## Mg2ZnO3 (I4/mmm), -1.6% uniaxial strain along [001]
r2SCAN meta-GGA results
average volume per atom: 9.4 Å3/atom

## Mg3NbPt6Ta2 (#65)
DFT (PBEsol) results
average volume per atom: 15.7 Å3/atom

## solid hydrogen peroxide (HO), +1.6% biaxial strain in the (110) plane
PET-OMat-S+D3(BJ) (machine-learned potential) results
average volume per atom: 8.0 Å3/atom
measured: unstrained HO (P41212): volume 8.24 Å³/atom (diffraction)

## Pb6SSeTe4 (P3m1)
DFT-LDA results
average volume per atom: 29.8 Å3/atom

## Ta3W2Nb (Cmm2)
r2SCAN+rVV10 results
average volume per atom: 17.1 Å3/atom

## metallic rhodium (#194)
r2SCAN meta-GGA results
average volume per atom: 13.8 Å3/atom
measured: Rh (Fm-3m): volume 13.75 Å³/atom (diffraction)

## Hg3MgO4 (#139)
DFT-LDA results
average volume per atom: 12.7 Å3/atom

## F6MgTl2Zn (#225)
vdW-DF3-opt1 results
average volume per atom: 13.7 Å3/atom

## ClF6K (#148), +0.75% uniaxial strain along [11-20]
r2SCAN+D3(BJ) results
average volume per atom: 13.8 Å3/atom

## AlAsInSb (#160)
PET-OMAD-S (machine-learned potential) results
average volume per atom: 28.6 Å3/atom

## AlGa3O8Zn2 (#166)
SevenNet-0 (machine-learned potential) results
average volume per atom: 10.5 Å3/atom

## AlGaP2 (#115), -0.8% biaxial strain in the (110) plane
PET-OMat-S (machine-learned potential) results
average volume per atom: 20.7 Å3/atom

## GeO8P2Sr (#12), -0.5% uniaxial strain along [010]
r2SCAN meta-GGA results
average volume per atom: 12.2 Å3/atom
measured: unstrained GeO8P2Sr (C2/c): volume 12.17 Å³/atom (293 K, diffraction)

## CaSnTe2 (#166)
DFT-LDA results
average volume per atom: 31.1 Å3/atom

## rock-salt indium mononitride, -1.5% uniaxial strain along [110]
GFN1-xTB (tight binding) results
average volume per atom: 14.2 Å3/atom
measured: unstrained InN (P63mc): volume 15.39 Å³/atom (diffraction)

## BF5Li2 (#141)
PET-MAD-S 1.6 (machine-learned potential) results
average volume per atom: 9.9 Å3/atom